Computed values

Formula & Symmetry & Case & Theory & Result & measured \\
\hline
Ge3Si3Sn2 & Cm & uniaxially strained by -2% along [100] & GFN1-xTB (tight binding) & E_strain 3.236 meV/atom; uniaxial normal stress (compression negative) -2.053 GPa & - \\
TaNb4C5 & C2/m & on the lattice of TaNb4N5 & rSCAN & average DOS within approximately ±0.2 eV of the Fermi level 0.325 states/eV per atom & - \\
B3Ga2N3P2 & Cm & lattice fixed to that of Al2B3N3P2 & r2SCAN meta-GGA & harmonic average of the effective mass of holes over crystal directions 0.368 m_e & - \\
Cd5S3Se2 & R3m & -1.5% biaxial strain in (11-20), no Poisson relaxation & DFT (PBEsol) & average electron effective mass 0.09 m_e & - \\
HfO9Pb3Ti2 & P4mm & - & SevenNet-l3i5 (machine-learned potential) & shear modulus (VRH average) 25.60 GPa; VRH Young's modulus 66.77 GPa; elastic stiffness c11 193.8 GPa; elastic stiffness c12 85.74 GPa; elastic stiffness c13 60.49 GPa; elastic stiffness c33 34.01 GPa & - \\
Co3Te4 & Fd-3m & (001) biaxial strain, ε = +1% & DFT (PBEsol) & average DOS within approximately ±0.4 eV of the Fermi level 0.717 states/eV per atom; degree of spin polarisation around EF -10.74 %; maximum site-projected spin moment 0.350 μB & - \\
MgZnO2 & R3m & +1.6% biaxial strain in the (0001) plane & rigid-ion Morse (force field) & E_strain 4.338 meV/atom; mean in-plane stress (negative in compression) 3.605 GPa & - \\
Ni & Fm-3m & - & SCAN & cell volume per atom 10.4 Å3/atom & volume = 10.94 Å³/atom (diffraction) \\
Se4TiZr & R-3m & under 10 GPa pressure & r2SCAN meta-GGA & average DOS within approximately ±0.4 eV of the Fermi level 0.442 states/eV per atom & - \\
half-Heusler AsCoZr & - & - & DFT-LDA & elastic stiffness c44 88.08 GPa; Poisson's ratio (Hill) 0.275; longitudinal acoustic velocity (polycrystalline average) 6.180 km s⁻¹; speed of sound (shear waves, polycrystal) 3.441 km s⁻¹; Debye temperature from elastic constants 456.7 K & - \\
Cu2NiPt & R3m & - & DFT (PBEsol) & cell volume per atom 12.3 Å3/atom & - \\
Pb2STe & R-3m & - & DFT (PBEsol) & calculated smallest valence-to-conduction band gap at the same k-point 0.436 eV & - \\